Calculated properties

Within PBEsol, the (001) facet of Co2Ni2Cu (space group Immm, No. 71) (t_film = 6.2 Å) is found to have a net magnetic moment of 1.00 μB per atom.
Within LDA, the (11-20) facet of IrCo (space group R-3m, No. 166) (t_film = 6.5 Å) (remark: doubtful) is found to have a net magnetic moment of 0.74 μB per atom.
Within PBEsol, the (001) facet of MnAs (space group Pnma, No. 62) (t_film = 8.9 Å) is found to have a net magnetic moment of 1.02 μB per atom.
The (110) facet of Fe3C2 (space group I4/mmm, No. 139) (t_film = 8.0 Å) was studied in PBE, where its net magnetic moment equals 0.72 μB per atom.
Within r2SCAN, the (110) facet of Fe3Sn (space group Fm-3m, No. 225) (t_film = 4.2 Å) is found to have a net magnetic moment of 2.08 μB per atom.
The (111) surface of L12 PtNi3 (space group Pm-3m) (6.3 Å film) was studied in r2SCAN (remark: doubtful), where its net magnetic moment equals 0.81 μB per atom.
Within LDA, the (010) surface of Fe2CoNi (space group Cm) (3.8 Å film) is found to have a net magnetic moment of 2.03 μB per atom.
Within rSCAN, LaCo2As2 (space group I4/mmm, No. 139) is found to have a net magnetic moment of 0.40 μB per atom. Measurements on LaCo2As2 (I4/mmm) find a net moment of 0.176 μB/atom (with 1.98 Co atoms per formula unit, at 10 K, from the magnetisation in a field, on a polycrystal).
The (100) facet of CoCu (space group C2/m, No. 12) (t_film = 12.1 Å) was studied in r2SCAN, where its net magnetic moment equals 0.89 μB per atom.
monoclinic KCrF3 was studied in PBE, where its net magnetic moment equals 0.80 μB per atom.
The (0001) facet of hcp Co (t_film = 14.1 Å) was studied in PW91, where its net magnetic moment equals 1.58 μB per atom.
Within TPSS, HfVO4 (space group F222, No. 22) (remark: doubtful: the cells may be in different spin or electronic states, so their differences needn't come from the stated change) is found to have a net magnetic moment of 0.17 μB per atom.
Within SCAN, CsCrAs2Te7 (space group C2, No. 5) is found to have a net magnetic moment of 0.27 μB per atom.
Within PBE, Co2ZnSn (space group P4/mmm, No. 123) is found to have a net magnetic moment of 0.11 μB per atom.
Within HSE03, a two-dimensional crystal of NiClI (space group R3m, No. 160) (2 layers thick) is found to have a net magnetic moment of 0.67 μB per atom.
A two-dimensional crystal of NiPO3 (space group C2/m, No. 12) (1 ML) was studied in rev-vdW-DF2 (remark: not the ground state), where its net magnetic moment equals 0.40 μB per atom.
CrReO4 (space group P-43m, No. 215) was studied in r2SCAN, where its net magnetic moment equals 0.83 μB per atom.
The (11-20) facet of Pr2O2Se (space group P-3m1, No. 164) (t_film = 3.9 Å) was studied in PBEsol, where its net magnetic moment equals 0.80 μB per atom.
The (0001) surface of hcp Ni (space group P63/mmc) (8.0 Å film) was studied in LDA, where its net magnetic moment equals 0.62 μB per atom.
VSnS2Se2 (space group Pm, No. 6) was studied in LDA, where its net magnetic moment equals 0.11 μB per atom.
RhCo (space group P-6m2, No. 187) was studied in r²SCAN+rVV10, where its net magnetic moment equals 1.34 μB per atom.
The (110) surface of Mn2CdSi (space group P4/mmm) (7.7 Å film) was studied in PBE, where its net magnetic moment equals 1.27 μB per atom.
Ba2SbVO6 (space group Pm, No. 6) was studied in PBEsol, where its net magnetic moment equals 0.07 μB per atom.
Within r2SCAN, the (100) facet of YMnAs2 (space group P4/nmm, No. 129) (t_film = 7.7 Å) is found to have a net magnetic moment of 0.65 μB per atom.